[GGA-PBEsol] cubic HgNd (Pm-3m): lattice parameter a = 3.777 Å, ρ = 10.63 g/cm3, mean nearest-neighbor separation = 3.271 Å, average distance from Hg to its 8 nearest neighbors = 3.271 Å [expt.: a = 3.78 Å (CsCl type, 298 K)]
[PET-OMat-S (machine-learned potential)] rhombohedral In2Ru4WTa (R-3m), 2/2 superlattice: mean atomic volume = 16.0 Å³ per atom
[MACE-MPA-0 (machine-learned potential)] tetragonal VTaSi4 (P4/mmm), 1/1 superlattice: mean atomic volume = 13.6 Å³ per atom
[GGA-PBEsol] cubic InRu2Ta (Fm-3m): formation energy from the elements = -0.32 eV/atom
[MS-B86bl] tetragonal InAlPt (P4/mmm), 2/2 superlattice: density of electronic states g(E) within roughly 0.4 eV on either side of the Fermi level = 0.374 states/eV per atom
[r²SCAN] orthorhombic TaTeS3 (Ama2) (remark: doubtful: it includes the strain energy of another functional's geometry): formation energy from the elements = -0.59 eV/atom
[HSE] argutite (germanium dioxide): mean atomic volume = 9.3 Å³ per atom [expt.: volume = 9.20 Å³/atom (diffraction)]
[r²SCAN] orthorhombic Zn4Eu2Si3Ge (Amm2): density of electronic states g(E) within roughly 0.4 eV on either side of the Fermi level = 0.462 states/eV per atom, spin polarization near E_F = 61.15 %, maximum spin magnetic moment on a single atom = 6.879 Bohr magnetons
[GGA-PBEsol] trigonal GaAlHgAgO4 (P3m1), 1/1 superlattice: mean atomic volume = 12.0 Å³ per atom
[GGA-PBEsol] rhombohedral Hf3N (R-3c): formation energy from the elements = -1.05 eV/atom
[GGA-PBEsol] trigonal NiCuCo4Ru6 (P3m1), 1/1 superlattice: magnetic moment = 0.57 μB/atom
[PET-MAD-S 1.6 (machine-learned potential)] tetragonal ZnRu2V (P4/mmm): formation energy from the elements = -0.31 eV/atom
[GLLB-SC] monoclinic PNBrCl (Cm), 2/2 superlattice: electron band mass = 2.50 mₑ
[HSE] orthorhombic ordered Ta0.5Nb0.5N (Pmm2), 2/2 superlattice (remark: doubtful: it includes the strain energy of another functional's geometry): formation energy from the elements = -1.34 eV/atom
[r²SCAN] monoclinic Sn2Ca4SrBa3Si2 (Pm), 1/1 superlattice: average distance from Sn to its 9 nearest neighbors = 3.477 Å, average distance from Si to its 9 nearest neighbors = 3.418 Å
[MACE-MPA-0 (machine-learned potential)] Hf2SiGeO8 (I-4m2), 1 + 1 superlattice: mean atomic volume = 11.4 Å³ per atom
[r²SCAN-L] trigonal Ni3Fe3C2 (P321), 1/1 superlattice: optical reflectivity at a wavelength of 589 nm = 53.31 %, 589 nm refractive index = 2.814, Im(ñ) at 589 nm = 3.092, 193 nm refractive index = 1.413, Im(ñ) at 193 nm = 2.092
[GGA-PBEsol] monoclinic Al2InNAsP (Pc), 2/2 superlattice: optical reflectivity at a wavelength of 589 nm = 28.90 %, 589 nm refractive index = 3.284, Im(ñ) at 589 nm = 0.349, 193 nm refractive index = 1.545, Im(ñ) at 193 nm = 2.510
[SCAN+rVV10] orthorhombic Zn4Rh3Ru3Cr2 (Pmmm), 1/1 superlattice: computed band gap E_g = 0.00 eV
[HSE] monoclinic TaCdZnN3 (Cm), 1/1 superlattice: electron band mass = 0.57 mₑ
[PET-OMat-S (machine-learned potential)] monoclinic Cu2PtAg (P2/c), 2/2 superlattice: bulk modulus B = 144 GPa
[r²SCAN-L] tetragonal Cd4AuRh (P4/mmm): density of electronic states g(E) within roughly 0.4 eV on either side of the Fermi level = 0.346 states/eV per atom
[BEEF-vdW] orthorhombic PtPdZrSiGe (C222), 1/1 superlattice: formation energy from the elements = -0.62 eV/atom
[WC] PbFCl-type BaFI (remark: doubtful: it includes the strain energy of another functional's geometry): formation energy from the elements = -2.99 eV/atom
[vdW-DF2] ordered Sn0.5Ge0.5Te, isolated sheet, bilayer, 180° twist, Sn on top of Ge (remark: doubtful): WF = 4.82 eV
[rigid-ion Morse (force field)] MgZnO2 (P3m1), 3 + 3 superlattice: bulk modulus B = 134 GPa
[TPSS] hexagonal InTlSb4 (P6/mmm), 1/1 superlattice (remark: doubtful: it includes the strain energy of another functional's geometry): formation energy from the elements = 0.04 eV/atom
[r²SCAN] Ag3Sn (Imm2): mean atomic volume = 19.0 Å³ per atom [expt.: Ag3Sn (Pmmn): volume = 18.49 Å³/atom (diffraction)]
[SG4] trigonal Sn3Ni2 (P-3m1) (remark: doubtful: it relaxed to a cell whose proportions differ from the given one's by over 8%): mean atomic volume = 18.3 Å³ per atom
[r²SCAN] trigonal MoCs2Br6 (P-3m1): formation energy from the elements = -1.49 eV/atom
[LDA] monoclinic Ru4HgCdP2 (C2/m), 2/2 superlattice: computed band gap E_g = 0.00 eV
[WC] tetragonal Zn4S2SeTe (I-4): computed band gap E_g = 1.65 eV